First-principles data

Crystal & Space group & System & Theory & Remark & Result & lab value \\
\hline
α-MoSi$_{2}$ & I4/mmm, tetragonal & at 6 GPa & DFT (PBEsol) & without LO-TO splitting & highest Γ-point phonon frequency 452 cm^-1 & MoSi2 (I4/mmm) at ambient pressure: highest zone-centre phonon = 440 cm⁻¹ (Raman scattering) \\
TiWSi4 & Amm2 & +1% uniaxial strain along [100] & DFT (PBEsol) & - & density of states within about 0.2 eV of the Fermi energy 0.523 states/eV per atom; E$_{strained}$ − E$_{unstrained}$ 0.675 meV atom⁻¹; σ (uniaxial, tension positive) 1.645 GPa & - \\